Simulation summary

Experiment gives MgWO4 (P2/c) a = 4.689, b = 5.675, c = 4.929 Å (on the paper's own axes). Experiment gives unstrained MgWO4 (P2/c) a density of 6.89 g/cm³. At the DFT (r2SCAN) level, wolframite-type MgWO$_4$ (biaxial ε$_∥$ = -3%, (010) plane) shows a cell parameter a of 4.540 angstrom, a b of 5.840 angstrom, a c of 4.789 angstrom, a theoretical density of 7.119 g/cm^3, a mean nearest-neighbour (NN) spacing of 1.862 angstrom and a minimum first-shell coordination distance d$_{min}$ of O of 1.795 angstrom.